HISS gives trigonal Zr<sub>2</sub>TiHfN<sub>4</sub> (P3m1) a mean atomic volume of 11.1 Å^3/atom. optB88-vdW gives MgPt2In (I4/mmm) (+1.5% biaxial strain in the (001) plane) a mean atomic volume of 17.1 Å^3/atom. In the lab, ZnCO3 (R-3c) at ambient pressure shows a volume of 9.39 Å³/atom (diffraction). PBEsol predicts that calcite-type zinc carbonate (external pressure of 6 GPa) has a mean atomic volume of 8.9 Å^3/atom. In the lab, BaCd2Ge2 (I4/mmm) shows a volume of 25.03 Å³/atom (298 K, diffraction). BEEF-vdW predicts that orthorhombic BaCd<sub>2</sub>Ge<sub>2</sub> (Fmmm) has a mean atomic volume of 26.7 Å^3/atom. r2SCAN gives rhombohedral Sc<sub>3</sub>S<sub>2</sub> (R-3m) a mean atomic volume of 19.6 Å^3/atom. HSE06 predicts that Sn5Se4Te (I4/mmm) has a mean atomic volume of 28.2 Å^3/atom. HSE06 gives rhombohedral PbCdSTe (R3m) a mean atomic volume of 33.4 Å^3/atom. GFN1-xTB (tight binding) gives trigonal Al<sub>3</sub>P<sub>2</sub>As (P3m1) (external pressure of 1 GPa) a mean atomic volume of 21.2 Å^3/atom. AM05 gives tetragonal Zr<sub>2</sub>AgAl (P4/mmm) (+1.5% uniaxial deformation along [110]) a mean atomic volume of 18.9 Å^3/atom. r2SCAN gives orthorhombic TaNbP<sub>2</sub> (Pmm2) (+1.5% (010) biaxial strain) a mean atomic volume of 16.1 Å^3/atom. PET-OMat-S (machine-learned potential) predicts that SnSiO4 (Cmmm) has a mean atomic volume of 10.2 Å^3/atom. HSE06 predicts that cubic Tl<sub>2</sub>SiCl<sub>6</sub> (Fm-3m) has a mean atomic volume of 26.9 Å^3/atom. r2SCAN gives cubic ZrRuSb (F-43m) a mean atomic volume of 21.0 Å^3/atom. r2SCAN gives Ag2ZnF4 (I-4) a mean atomic volume of 20.4 Å^3/atom. PET-OMAD-S (machine-learned potential) gives In4N2PAs (I-4) a mean atomic volume of 20.4 Å^3/atom. HSE06+D3(BJ) predicts that monoclinic Hg<sub>3</sub>As<sub>2</sub>I<sub>2</sub> (C2/m) has a mean atomic volume of 29.7 Å^3/atom.